Computed values

tetragonal PtAg5 intermetallic (P4/mmm)
functional: mBEEF
atomic volume: 16.8 Å3/atom

monoclinic Br1 Cl1 Fr1 (C2/m), at 4 gigapascals
functional: DFT-PBEsol
atomic volume: 33.4 Å3/atom

B19 MoIr, ε_biax = +1% in the (001) plane
functional: HSEsol+SOC
atomic volume: 14.5 Å3/atom
experiment: unstrained MoIr (Pmma): volume 14.64 Å³/atom (diffraction)

monoclinic Ag1 C1 N1 O1 (P2_1/m)
functional: r2SCAN+D3(BJ)
atomic volume: 14.2 Å3/atom
experiment: volume 14.89 Å³/atom (diffraction)

triclinic Br5 Cl1 Pb1 Rb1 Sb1 (P1)
functional: DFT-PBEsol
atomic volume: 39.0 Å3/atom

hcp Ru (P6_3/mmc)
functional: DFT (r2SCAN)
atomic volume: 13.5 Å3/atom
experiment: volume 13.55 Å³/atom (diffraction)

monoclinic cesium potassium gold phosphide CsKAuP (P2_1/m), at 1 gigapascals
functional: DFT (r2SCAN)
atomic volume: 30.4 Å3/atom

Ba2SrSO6 (Fm-3m), at 3 GPa
functional: DFT-PBEsol
atomic volume: 13.1 Å3/atom

triclinic ordered Al0.25In0.75P0.5As0.25Sb0.25 (P1), under uniaxial strain of +2% in the [010] direction
functional: MACE-MPA-0+D3(BJ) (machine-learned potential)
atomic volume: 26.9 Å3/atom

monoclinic ordered In0.75Ga0.25As0.25Sb0.75 (Pm)
functional: DFT-PBEsol
atomic volume: 31.5 Å3/atom

orthorhombic Ge1 Te1 (Cmcm)
functional: r2SCAN+rVV10
atomic volume: 30.9 Å3/atom
experiment: Ge1 Te1 (Fm-3m): volume 26.81 Å³/atom (diffraction)

CuPt-ordered GaAs0.5Sb0.5 (R3m), ε_biax = +1.5% in the (0001) plane
functional: DFT (LDA)
atomic volume: 25.6 Å3/atom

tetragonal nickel zirconium germanide Ni2ZrGe2 (I4/mmm)
functional: hybrid DFT (HSE06)
atomic volume: 14.6 Å3/atom

CuAu-type CuInS2, ε_biax = +0.5% in the (001) plane
functional: BEEF-vdW
atomic volume: 22.4 Å3/atom
experiment: unstrained CuInS2 (I-42d): volume 21.04 Å³/atom (diffraction)

cubic As1 Na3 Se4 (I-43m)
functional: DFT (r2SCAN)
atomic volume: 24.9 Å3/atom

TiOsCoGa (F-43m)
functional: vdW-DF3-opt2
atomic volume: 13.2 Å3/atom

tetragonal ordered Mg0.75Zn0.25O (P4/nmm)
functional: PET-OMAD-S (machine-learned potential)
atomic volume: 9.5 Å3/atom

trigonal Al1 In2 N2 P1 (P3m1)
functional: HISS
atomic volume: 16.4 Å3/atom

Zr2S (P63/mmc), -0.75% uniaxial strain along [0001]
functional: HSEsol
atomic volume: 19.6 Å3/atom

tetragonal Ca2ScAg3 intermetallic (P4/mmm)
functional: HSEsol
atomic volume: 23.0 Å3/atom

CdPb3Sn2S6 (Pm), at 3 GPa
functional: DFT-PBEsol
atomic volume: 23.0 Å3/atom

rhombohedral Be1 Pb1 S1 Se1 (R3m)
functional: DFT (r2SCAN)
atomic volume: 26.0 Å3/atom

Mg3ZnSTe3 (R3m)
functional: hybrid DFT (HSE06)
atomic volume: 29.6 Å3/atom

cubic barium strontium gold arsenide BaSrAuAs (F-43m)
functional: r2SCANh
atomic volume: 29.7 Å3/atom

Ga3Al2N4P (R3m), -0.5% biaxial strain in the (10-10) plane
functional: r2SCAN+D3(BJ)
atomic volume: 12.3 Å3/atom

orthorhombic beryllium zinc sulfide BeZnS2 (Pmc2_1)
functional: PET-MAD-S 1.6 (machine-learned potential)
atomic volume: 16.9 Å3/atom

orthorhombic Se2 Te1 Zn3 (Imm2)
functional: hybrid DFT (HSE06)
atomic volume: 25.0 Å3/atom

trigonal S2 Si1 (P3_221), at 1.5 gigapascals
functional: DFT-PBEsol
atomic volume: 20.2 Å3/atom
experiment: S2 Si1 (I-42d) at ambient pressure: volume 21.34 Å³/atom (diffraction)

tetragonal Se1 Si1 Y2 (P4/mmm)
functional: TM
atomic volume: 23.9 Å3/atom

monoclinic Ag3 Nb1 S2 Se1 Te1 (Cm), ε_biax = -1% in the (001) plane
functional: vdW-DF3-opt1
atomic volume: 27.2 Å3/atom

Be4ZnCdSe6 (P1)
functional: OFR2
atomic volume: 19.5 Å3/atom

trigonal Ge3 S2 Se4 Sn3 (P-3m1)
functional: PET-OMAD-S (machine-learned potential)
atomic volume: 22.8 Å3/atom